formula & space group & system & theory & remark & result & lab value \\
\hline
perovskite ZnKF₃ & - & - & r2SCANh & - & length of lattice vector a 4.037 Å & a = 4.055 Å \\
magnesite (MgCO₃) & - & - & HSE06, Reuss's bound, as under hydrostatic pressure & - & bulk modulus 109 GPa & bulk modulus = 111 GPa (calcite-type rhombohedral, single crystal, single-crystal XRD under pressure) \\
pyrochlore Ti₂Y₂O₇ & Fd-3m & - & vdW-DF-cx & - & formation energy -3.50 eV per atom & formation enthalpy = -3874 kJ/mol (298 K) \\
rutile SnO₂ & P4₂/mnm & - & r2SCAN+D4 & the highest polar mode's & TO(Γ) frequency 605 1/cm & - \\
B2 IrSc & - & - & RPBE & - & net spin moment 0.00 μB/atom & - \\
lanthanum zirconium sulfide (La₂ZrS₅) & Pnma & on the r2SCAN structure & HSE06 & - & theoretical minimum vertical gap between the valence and conduction bands 1.87 eV & - \\
delafossite CrCuO₂ & - & - & revPBE & - & bulk modulus 142 GPa & bulk modulus = 156.7 GPa (powder, high-pressure X-ray diffraction) \\
europium indium arsenide (EuIn₂As₂) & P6₃/mmc & - & r2SCAN+D4 & - & formation energy -0.80 eV per atom & - \\
L12 AuCu₃ & - & - & rev-vdW-DF2 & - & elastic modulus C33 185 GPa; elastic modulus C44 67.2 GPa; elastic modulus C66 67.2 GPa & C44 = 66.3 GPa (fcc, single crystal, ordered) \\
ScSI & Pmmn & - & revTPSS & - & formation energy -1.73 eV per atom & - \\
A15 Cr3Ga & Pm-3n & - & LAK & - & spin moment of chromium 3.12 μB & - \\
tellurantimony (Sb₂Te₃) & - & - & PBE & without LO-TO splitting & top zone-centre optical mode 164 1/cm & highest zone-centre phonon = 165 cm⁻¹ (rhombohedral, Raman spectroscopy) \\
orthorhombic ScPrO₃ & - & - & PBE0 & - & length of lattice vector a 5.805 Å; lattice parameter b 8.041 Å; c-axis lattice parameter 5.608 Å & a = 5.78, b = 8.025, c = 5.608 Å (298 K, diffraction, on the paper's own axes) \\
barium zinc vanadium oxide (Ba₂ZnV₂O₈) & P2₁/c & - & LAK & - & length of lattice vector a 7.976 Å; lattice parameter b 16.340 Å; c-axis lattice parameter 6.214 Å; lattice parameter β 90.42 degrees & - \\
CsIO₃ & R3m & - & revTPSS & - & length of lattice vector a 6.643 Å; c-axis lattice parameter 8.168 Å & a = 6.605, c = 8.087 Å (296 K, diffraction) \\
HoPO4 & I41/amd & - & revPBE & - & elastic modulus C33 343 GPa; elastic modulus C44 68.0 GPa; elastic modulus C66 19.7 GPa & - \\
RbCaF3 & Pm-3m & - & PBEsol & - & volume 17.5 Å^3/atom & volume = 17.56 Å³/atom (diffraction) \\
skutterudite CoAs3 & Im-3 & - & MS2 & - & bulk modulus 122 GPa & bulk modulus = 101 GPa (skutterudite) \\
Pb2MnO4 & P-421c & - & rev-vdW-DF2 & in its own antiferromagnetic order & net spin moment 0.00 μB/atom & - \\
BaV₂O₆·H₂O & P2₁2₁2₁ & - & r2SCANh & - & aggregate shear modulus 18.0 GPa; isotropic Young's modulus 46.0 GPa; isotropic Poisson ratio ν 0.275; elastic modulus C11 63.7 GPa; elastic modulus C12 30.6 GPa; elastic modulus C13 24.4 GPa & - \\
CsTa₃O₁₂Se₂ & P-3m1 & - & r2SCANh & - & theoretical minimum vertical gap between the valence and conduction bands 4.03 eV & - \\
orthorhombic LaScO3 & Pnma & on the r2SCAN structure & TASK & - & theoretical E_g 5.15 eV & band gap = 6.0 eV (onset of optical conductivity) \\
ZnNa₂Ge₂Se₆ & I4/mcm & on the r2SCAN+rVV10 structure & CAM-B3LYP & - & theoretical minimum vertical gap between the valence and conduction bands 5.10 eV & - \\
ruthenium vanadium germanide (Ru₂VGe) & Fm-3m & - & r2SCAN+rVV10 & - & length of lattice vector a 5.967 Å & - \\
orthoferrite FeSmO₃ & Pnma & - & HSE06 & - & volume 11.6 Å^3/atom & volume = 11.63 Å³/atom (diffraction) \\
wolframite-type WNiO₄ & - & - & B3LYP & the highest of several in any direction & zone-centre longitudinal optic mode frequency 895 1/cm & - \\
Ru2MnGe & Fm-3m & - & vdW-DF-cx & - & formation energy -0.26 eV per atom & - \\
Sb2O5 & C2/c & - & HSEsol & - & length of lattice vector a 12.581 Å; lattice parameter b 4.755 Å; c-axis lattice parameter 5.403 Å; lattice parameter β 103.82 degrees & a = 12.65, b = 4.78, c = 5.42 Å (powder, X-ray diffraction, on the paper's own axes) \\
KYTe₂O₆ & Pnma & on the r2SCAN structure & evGW0 & - & theoretical E_g 5.55 eV & - \\
barium mercury sulfide (Ba₂HgS₅) & Pnma & - & BEEF-vdW & - & formation energy -1.20 eV per atom & - \\
PdI₂O₆ & Pbca & - & AM05 & - & volume 16.4 Å^3/atom & volume = 14.76 Å³/atom (293 K, diffraction) \\
inverse spinel Fe₂CuO₄ & Imma & - & B3LYP & - & theoretical E_g 2.49 eV & - \\